Compound & Space group & System & Theory & Remark & Result & experiment \\
\hline
V2WMoS8 & P-6m2 & -0.75% biaxial strain in the (0001) plane & rev-vdW-DF2 & - & net spin moment 0.11 μB/atom & - \\
Cs4Cu6Te5 & P31m & +0.8% biaxial strain in the (11-20) plane & GGA-PBE & - & conduction-band effective mass 0.51 m_0 & - \\
tetragonal BaPbSn₂O₆ & P4/mmm & - & r²SCAN & - & volume per atom 13.8 Å³ per atom & - \\
rhombohedral Mo₆NiSe₈ & R3̄ & - & GGA-PBEsol & - & cell parameter a 9.526 Å; c 10.84 Å; density 7.406 g/cm3; mean NN distance 2.470 Å & - \\
tetragonal HfTi₆N₇ & I4/mmm & +2% biaxial strain in the (001) plane & r²SCAN & - & D(E) averaged from about 0.4 eV below to about 0.4 eV above EF 0.427 states/eV per atom; energy relative to the unstrained structure 14.97 meV atom⁻¹; ⟨σ∥⟩ (tension positive) 11.79 GPa & - \\
fcc gold & - & +0.8% uniaxial strain along [001] & PET-OMat-S (machine-learned potential) & - & energy relative to the unstrained structure 0.026 meV atom⁻¹; uniaxial tensile stress (negative in compression) 0.065 GPa & - \\
Re3B & Cmcm & at 9 GPa & GGA-PBE & - & cell parameter a 2.881 Å; cell parameter along the b axis 9.329 Å; c 7.282 Å; density 19.32 g/cm3; mean NN distance 2.218 Å; shortest center-to-vertex distance in the Re coordination polyhedron 2.204 Å & Re3B (Cmcm): a = 2.89, b = 9.313, c = 7.258 Å (diffraction, on the paper's own axes); Re3B (Cmcm) at ambient pressure: density 19.4 g/cm³ \\
rhombohedral WMoS₄ & R3m & +2.25% biaxial strain in the (0001) plane, other dimensions held & GFN1-xTB (tight binding) & doubtful: it relaxed to a cell whose proportions differ from the given one's by over 8% & harmonic mean of the directional hole effective masses 0.633 m_0; energy relative to the unstrained structure 11.46 meV atom⁻¹; ⟨σ∥⟩ (tension positive) 4.562 GPa & - \\
monoclinic GaAl₂As₂P & Cm & +2.4% uniaxial strain along [100] & GGA-PBE & - & harmonic mean of the directional hole effective masses 0.212 m_0; energy relative to the unstrained structure 4.978 meV atom⁻¹; uniaxial tensile stress (negative in compression) 2.925 GPa & - \\
rhombohedral Cd₃Mg₄S₄Se₃ & R3m & +2.4% biaxial strain in the (11-20) plane & GGA-PBEsol & - & energy relative to the unstrained structure 7.253 meV atom⁻¹; ⟨σ∥⟩ (tension positive) 2.035 GPa & - \\
orthorhombic HfWO₅ & Pmn2₁ & -2.4% uniaxial strain along [100] & PET-OMat-S (machine-learned potential) & - & volume per atom 14.4 Å³ per atom & - \\
tetragonal HfMoC₂ & P4/mmm & - & GGA-PBE & - & volume per atom 11.4 Å³ per atom & - \\
tetragonal ReMoO₆ & P4/mnc & - & DFT-LDA & - & incompressibility 112 GPa & - \\
double perovskite LiLa₂RuO₆ & - & -0.75% biaxial strain in the (010) plane & vdW-DF2 & - & maximum local spin moment 1.800 μ_B & unstrained LiLa2RuO6 (P21/c): ordered moment 2.2 μB (for Ru, give or take 0.2, by neutron diffraction) \\
rhombohedral gallium(III) sulfide & R3̄c & on the lattice of In2S3 & DFT-LDA & doubtful & D(E) averaged from about 0.2 eV below to about 0.2 eV above EF 0.039 states/eV per atom & - \\
rhombohedral Pb₂SSe & R3̄m & - & PET-OMat-S (machine-learned potential) & - & volume per atom 28.5 Å³ per atom & - \\